Simulation summary

## Fe4YP2 [P4_2/mnm], elements: metals
r2SCAN meta-GGA results
energy of the cheapest swap of two unlike atoms: 4.80 eV

## Rh2Te3O9 [P6_3/m]
r2SCAN meta-GGA results
volume: 15.4 Å³/atom

## (23-1) AlThLa5Ge5 surface [P2_1/m]
DFT (PBEsol) results
surface energy: 0.97 J/m2

## V7Ta3O25 [P4/n]
r2SCAN meta-GGA results
net magnetic moment: 0.00 μB/atom

## ZnPt5Ta [P4/mmm]
r2SCAN meta-GGA results
bulk modulus: 214 GPa

## Cu3RbS2 [P-3m1]
HSE06 hybrid DFT results
calculated band gap: 2.60 eV

## TiCs3S3 [P-1]
r2SCAN meta-GGA results
density: 3.61 g/cm³
energy above competing phases: -7 meV/atom
cohesive energy: 3.75 eV/atom

## MoTeO6 [P2_1/c]
r2SCANh results
volume: 12.0 Å³/atom

## Nb2Ta2C3Sb2 [P-3m1]
r2SCAN meta-GGA results
volume: 16.1 Å³/atom

## Cd2Rh5SiB2 [P4/mbm]
r2SCAN meta-GGA results
density: 10.18 g/cm³
energy above competing phases: -4 meV/atom
cohesive energy: 5.13 eV/atom
states at Fermi level: 0.23 per eV per atom

## Nd7B8C8TeSeS3 [P1]
r2SCAN+rVV10 results
density: 6.01 g/cm³
energy above competing phases: 8 meV/atom
states at Fermi level: 0.15 per eV per atom

## (10-14) TaZrC2 surface [R-3m]
r2SCAN meta-GGA results
surface energy: 1.67 J/m2

## BeIn2SiO6 [P21/c]
r2SCAN meta-GGA results
shear modulus: 78 GPa
Young's modulus: 203 GPa

## (210) Ga2HgO4 surface [Pnma]
r2SCAN meta-GGA results
surface energy: 0.98 J/m2

## WCu2Te4 [Pban], neutral missing copper atom
r2SCAN+rVV10 results
change of the net moment by a vacancy: 0.00 μB

## CdLi2SiSe4 [Pna2_1]
r2SCAN meta-GGA results
density: 4.01 g/cm³
energy above competing phases: -19 meV/atom
cohesive energy: 3.35 eV/atom

## RuNaO3 [Pn-3]
r2SCAN meta-GGA results
net magnetic moment: 0.00 μB/atom

## CsTa2O5F [P41212]
r2SCAN meta-GGA results
volume: 16.2 Å³/atom

## CrScO3 [R-3]
HSE06 hybrid DFT results
formation energy: -3.00 eV/atom

## inverse spinel Ga2CuO4 [Imma]
r2SCAN+U+rVV10 results
shear modulus: 82 GPa
Young's modulus: 217 GPa

## TaO2F [P3_121]
r2SCAN meta-GGA results
density: 6.44 g/cm³
energy above competing phases: -41 meV/atom
cohesive energy: 6.91 eV/atom

## Bi4RhNi [P2_1/c]
r2SCAN+rVV10 results
net magnetic moment: 0.00 μB/atom

## (201) Ni4ErP2 surface [P4_2/mnm], NM calculation
r2SCAN meta-GGA results
work function: 4.19 eV

## HfCl4 [P2/c]
r2SCAN+rVV10 results
volume: 26.8 Å³/atom
expt.: volume 27.35 Å³/atom (diffraction)

## NiI2O6 [Pa-3]
r2SCAN+U results
calculated least direct gap: 3.73 eV

## Al2Zn2Se5 [C2]
r2SCAN meta-GGA results
density: 4.49 g/cm³
energy above competing phases: 12 meV/atom
cohesive energy: 3.48 eV/atom

## Sr2Si5N8 [Pnma]
HSE06 hybrid DFT results
calculated band gap: 4.53 eV
expt.: Sr2Si5N8 (Pmn21): optical gap 4.4 eV (approximate, reflection spectrum)

## Mg17Zn12 [I-43m]
r2SCAN meta-GGA results
density: 3.77 g/cm³
energy above competing phases: 32 meV/atom
cohesive energy: 1.68 eV/atom
states at Fermi level: 0.32 per eV per atom

## Ba9BiV5O24 [Cm]
r2SCAN meta-GGA results
volume: 16.3 Å³/atom

## (100) Cu11O12 surface [C2/m]
r2SCAN+U+rVV10 results
work function: 6.58 eV

## Sr3GeSi2O9 [C2/c]
r2SCAN+rVV10 results
shear modulus: 43 GPa
Young's modulus: 110 GPa

## B7AsP6 [R3m], interstitial H
the study of a defect (r2SCAN, against HSE06's band edges) results
defect's formation energy in mid-gap, under the growth that favours it: 3.10 eV